DFT results

1. Ba2SrCl6 (space group P-62m), +4.5% shear strain between [1-100] and [0001]: r2SCAN+D3(BJ)-ATM calculated band-gap energy 4.83 eV
2. InAl2AsSb2 (space group P3m1), on the lattice of InGa2AsSb2: HSE06 calculated band-gap energy 0.42 eV
3. In3AlP4 (space group R3m), +1.5% shear strain between [11-20] and [0001]: LDA calculated band-gap energy 0.88 eV; vs experiment: In3AlP4 (alloy, P63mc): band gap = 2.05 eV (nanostructure, 300 K, cathodoluminescence)
4. Ag2Cu3Al2 (space group C2/m), -3% uniaxial strain along [001]: r2SCAN+SOC calculated band-gap energy 0.00 eV